Computed values

Formula; Symmetry; System; Functional; Remark; Result; expt.
CsCl-type YCu; -; -; GGA-PBE; -; "unit cell dimension a 3.477 Å; theoretical density 6.024 g cm⁻³; nearest-neighbor distance averaged over all atoms 3.011 Å; separation of the closest pair of atoms 3.011 Å"; a = 3.476 Å (CsCl type, 298 K)
As2 Ga1 In2 Sb1; #156; Sn_In center (next to 4 As), doped with 12.5% tin; r²SCAN; -; "unit cell dimension a 4.357 Å; cell parameter along the c axis 10.64 Å; mean dopant-site bond length (CN = 4) 2.676 Å; atomic volume change ΔΩ/Ω_0 1.291 %"; -
TaNbN; Cm; C substituting for N (site 2 of 2), 16.7% C; GGA-PBEsol; -; "unit cell dimension a 5.281 Å; unit cell dimension b 9.148 Å; cell parameter along the c axis 4.930 Å; mean dopant-site bond length (CN = 6) 2.154 Å; atomic volume change ΔΩ/Ω_0 0.653 %"; -
Co3 Cu1 Ni2; #164; Fe_Co center (next to 9 Co and 3 Ni), doped with 16.7% iron; GGA-PBE; -; "unit cell dimension a 2.500 Å; cell parameter along the c axis 12.30 Å; mean dopant-site bond length (CN = 12) 2.511 Å; atomic volume change ΔΩ/Ω_0 0.698 %"; -
Al3InSb4; P-43m; -; r²SCAN; -; unit cell dimension a 6.272 Å; -
O6 Pt1 Sr4; #167; Rh_Pt center, 1 of 4 replaced; GGA-PBEsol; -; "unit cell dimension a 9.689 Å; cell parameter along the c axis 11.84 Å; mean dopant-site bond length (CN = 6) 2.044 Å; atomic volume change ΔΩ/Ω_0 -0.320 %"; -
C3 Ge1 Si6; #8; -; GGA-PBEsol; -; "unit cell dimension a 5.701 Å; unit cell dimension b 3.290 Å; cell parameter along the c axis 14.76 Å"; -
Ge2Sb2SeTe4; Cm; -; r²SCAN; -; "unit cell dimension a 13.59 Å; unit cell dimension b 6.017 Å; cell parameter along the c axis 9.602 Å; theoretical density 5.778 g cm⁻³; nearest-neighbor distance averaged over all atoms 2.761 Å; lattice parameter β (conventional cell) 134.2 deg"; -
Pb1 Se2 Ta1; #187; W_Ta center, doped with 11.1% tungsten; r²SCAN; -; "unit cell dimension a 3.460 Å; cell parameter along the c axis 9.428 Å; mean dopant-site bond length (CN = 6) 2.561 Å; atomic volume change ΔΩ/Ω_0 -0.344 %"; -
ordered InAs0.25Sb0.75; #38; -; r²SCAN; -; "unit cell dimension a 4.561 Å; unit cell dimension b 9.128 Å; cell parameter along the c axis 12.89 Å"; -
Hf2 S6 Ti1; #164; In_Hf center, doped with 12.5% indium; r2SCAN+D3(BJ); -; "unit cell dimension a 3.568 Å; cell parameter along the c axis 17.20 Å; mean dopant-site bond length (CN = 6) 2.591 Å; atomic volume change ΔΩ/Ω_0 -0.484 %"; -
C2 Li1 Mo1; #166; -; r²SCAN; -; "unit cell dimension a 3.090 Å; cell parameter along the c axis 15.32 Å; theoretical density 4.990 g cm⁻³; nearest-neighbor distance averaged over all atoms 2.151 Å; separation of the closest pair of atoms 2.103 Å"; -
Fe4Co; R-3m; Mn substituting for Co, 25% Mn; GGA-PBE; -; "unit cell dimension a 4.015 Å; cell parameter along the c axis 12.30 Å; mean dopant-site bond length (CN = 8) 2.448 Å; atomic volume change ΔΩ/Ω_0 -1.032 %"; -
Pd1 Te2; #164; -; GGA-PBE; -; "unit cell dimension a 4.098 Å; cell parameter along the c axis 5.228 Å; theoretical density 7.897 g cm⁻³; nearest-neighbor distance averaged over all atoms 2.735 Å; separation of the closest pair of atoms 2.735 Å"; a = 4.03, c = 5.12 Å (CdI2 type (C6)), density 8.29 g/cm³ (CdI2 type, polycrystal)
ordered AlP0.2As0.8; #160; Ge_P center, 1 of 4 replaced; GGA-PBE; -; "unit cell dimension a 4.029 Å; cell parameter along the c axis 49.51 Å; mean dopant-site bond length (CN = 4) 2.491 Å; atomic volume change ΔΩ/Ω_0 0.896 %"; -
BaCl2; -; (001) film, about 9 Å thick; GGA-PBEsol; -; "unit cell dimension a 4.686 Å; unit cell dimension b 7.781 Å; nearest-neighbor distance averaged over all atoms 3.025 Å; z_max − z_min of the atomic positions 7.940 Å"; -
Ge6 Si5 Sn1; #8; -; GGA-PBEsol; -; "unit cell dimension a 13.23 Å; unit cell dimension b 3.989 Å; cell parameter along the c axis 11.30 Å; theoretical density 4.279 g cm⁻³; nearest-neighbor distance averaged over all atoms 2.415 Å; lattice parameter β (conventional cell) 115.2 deg"; -
HgMnO3; Pm-3m; -; GGA-PBE; -; "unit cell dimension a 3.802 Å; theoretical density 9.171 g cm⁻³; nearest-neighbor distance averaged over all atoms 2.058 Å; average distance from Mn to its 6 nearest neighbors 1.901 Å"; -
ordered AlAs0.8Sb0.2; #8; C_As center (site 1 of 4), 1 of 12 replaced; GGA-PBE; -; "unit cell dimension a 7.008 Å; unit cell dimension b 4.051 Å; cell parameter along the c axis 16.86 Å; mean dopant-site bond length (CN = 4) 2.032 Å; atomic volume change ΔΩ/Ω_0 -4.516 %"; -
Ga4 In3 P7; #1; -; GGA-PBEsol; -; "unit cell dimension a 3.970 Å; unit cell dimension b 6.880 Å; cell parameter along the c axis 11.96 Å"; -
Nb2C; P-3m1; S substituting for C, 16.7% S; GGA-PBE; -; "unit cell dimension a 3.187 Å; cell parameter along the c axis 4.988 Å; mean dopant-site bond length (CN = 6) 2.349 Å; atomic volume change ΔΩ/Ω_0 3.708 %"; -
C3 Ta2 Ti1; #139; -; GGA-PBEsol; -; "unit cell dimension a 3.116 Å; cell parameter along the c axis 13.19 Å; theoretical density 11.56 g cm⁻³; nearest-neighbor distance averaged over all atoms 2.164 Å; separation of the closest pair of atoms 2.153 Å"; -
TiH; Fm-3m; -; r²SCAN; -; unit cell dimension a 4.179 Å; -
Pt2AgZn; P4/mmm; -; GGA-PBE; -; "unit cell dimension a 2.863 Å; cell parameter along the c axis 7.606 Å"; -
antiperovskite Ca3AuN; -; C_N center, doped with 14.3% carbon; GGA-PBEsol; -; "unit cell dimension a 4.788 Å; mean dopant-site bond length (CN = 6) 2.442 Å; atomic volume change ΔΩ/Ω_0 1.464 %"; -
Li3 Te3 Tl1; #221; Sn_Tl center, 1 of 8 replaced; GGA-PBE; -; "unit cell dimension a 6.021 Å; mean dopant-site bond length (CN = 6) 2.919 Å; atomic volume change ΔΩ/Ω_0 -0.119 %"; -
C1 O2; #46; P_O center (site 2 of 3), doped with 12.5% phosphorus; GGA-PBEsol; -; "unit cell dimension a 9.278 Å; unit cell dimension b 6.986 Å; cell parameter along the c axis 4.032 Å; mean dopant-site bond length (CN = 2) 1.936 Å; atomic volume change ΔΩ/Ω_0 16.31 %"; -
ordered HfTa1.5Nb1.5C4; #8; -; r²SCAN; -; "unit cell dimension a 20.91 Å; unit cell dimension b 3.191 Å; cell parameter along the c axis 5.522 Å; lattice parameter β (conventional cell) 95.08 deg"; -
Ni3TeO6; R3; -; r²SCAN; not the ground state; "unit cell dimension a 5.105 Å; cell parameter along the c axis 13.75 Å"; a = 5.106, c = 13.762 Å (295 K, X-ray powder diffraction)
Ge1 N4 Si2; #9; O_N center (site 2 of 4), 1 of 16 replaced; GGA-PBE; -; "unit cell dimension a 6.589 Å; unit cell dimension b 9.456 Å; cell parameter along the c axis 5.738 Å; mean dopant-site bond length (CN = 3) 1.883 Å; atomic volume change ΔΩ/Ω_0 1.525 %"; -
Br3 Ru1; #193; Cl_Br center, 1 of 18 replaced; PBE+D3(BJ); -; "unit cell dimension a 6.392 Å; cell parameter along the c axis 5.822 Å; mean dopant-site bond length (CN = 2) 2.370 Å; atomic volume change ΔΩ/Ω_0 -0.663 %"; -
Ge1 N2 O1 Si1; #4; B_Si center, doped with 16.7% boron; GGA-PBEsol; -; "unit cell dimension a 5.325 Å; unit cell dimension b 4.946 Å; cell parameter along the c axis 5.351 Å; mean dopant-site bond length (CN = 4) 1.550 Å; atomic volume change ΔΩ/Ω_0 -2.541 %"; -